First-principles data

1. γ-cuprous bromide, +1% [111] uniaxial strain: GFN1-xTB (tight binding) atomic volume 24.6 Å³/atom [measured: unstrained CuBr (F-43m): volume = 23.03 Å³/atom (diffraction)]
2. trigonal MgIn$_2$H$_8$ (P-3m1): rev-vdW-DF2 atomic volume 14.7 Å³/atom
3. hexagonal tungsten disilicide (P6$_2$22): CHGNet 0.3.0 (machine-learned potential) atomic volume 13.6 Å³/atom [measured: WSi2 (I4/mmm): volume = 13.48 Å³/atom (diffraction)]
4. β-Si3N4 (P63/m): PBE+D3(BJ) hole conductivity effective mass (directional harmonic mean) 1.008 m_0
5. Ca2TiSiO6 (Fm-3m), +3% biaxial strain in the (001) plane: r2SCAN+D3(BJ) strain-induced change in total energy 22.54 meV/atom, average in-plane stress (tensile positive) 11.30 GPa
6. orthorhombic AlNbO$_4$ (aluminium niobate) (Imm2), (001) plane strained biaxially by +2%: PBEsol (remark: doubtful) conduction-band effective mass 1.39 m_0
7. cubic AuLi (Pm-3m), same cell size and shape as PdLi: LDA (remark: doubtful) mean carrier speed at the Fermi energy 8.811 10⁵ m/s
8. orthorhombic Cu2ZnTiS4 (Pmn21, No. 31): PBEsol density ρ 4.158 g/cm³, mean nearest-neighbour distance 2.272 angstrom, lattice parameter a 7.457 angstrom, lattice parameter b 6.402 angstrom, c-axis lattice parameter 6.166 angstrom, minimum distance from Cu to any other atom 2.257 angstrom
9. tetragonal LaPdGa$_3$ (I-4m2): LDA atomic volume 18.6 Å³/atom
10. orthorhombic LiGeNbO$_5$ (Pnma), -1% [100] uniaxial strain: PBE strain-induced change in total energy 0.509 meV/atom, stress along the uniaxial loading direction (positive for tension) -1.083 GPa
11. monoclinic HfPtS$_4$ (P2/m): PBE+D3(BJ) (remark: without LO-TO splitting) highest Γ-point phonon frequency 347 cm-1
12. monoclinic ordered Hf$_{0.5}$Zr$_{0.25}$Ti$_{0.25}$N (P2/m), (100) plane strained biaxially by +2%: revPBE mean density of states in a window of roughly ±0.2 eV centred on E$_F$ 0.360 states/eV per atom
13. KLiO2 (P63/mmc): MACE-MPA-0+D3(BJ) (machine-learned potential) stiffness matrix element C11 44.67 GPa, stiffness matrix element C12 150.1 GPa, stiffness matrix element C13 14.88 GPa, stiffness matrix element C33 88.06 GPa, stiffness matrix element C44 23.80 GPa
14. monoclinic ordered Ge$_{0.25}$Si$_{0.75}$ (Cm), +1% [100] uniaxial strain: LDA hole conductivity effective mass (directional harmonic mean) 0.182 m_0
15. Si7C3 (R3m), +1.5% biaxial strain in the (0001) plane, other dimensions held: GFN1-xTB (tight binding) mean density of states in a window of roughly ±0.2 eV centred on E$_F$ 0.097 states/eV per atom, strain-induced change in total energy 5.667 meV/atom, average in-plane stress (tensile positive) 3.973 GPa
16. tetragonal GeO$_2$ (germania) (I4$_1$/amd): SevenNet-l3i5 (machine-learned potential) atomic volume 10.9 Å³/atom [measured: GeO2 (P42/mnm): volume = 9.22 Å³/atom (diffraction)]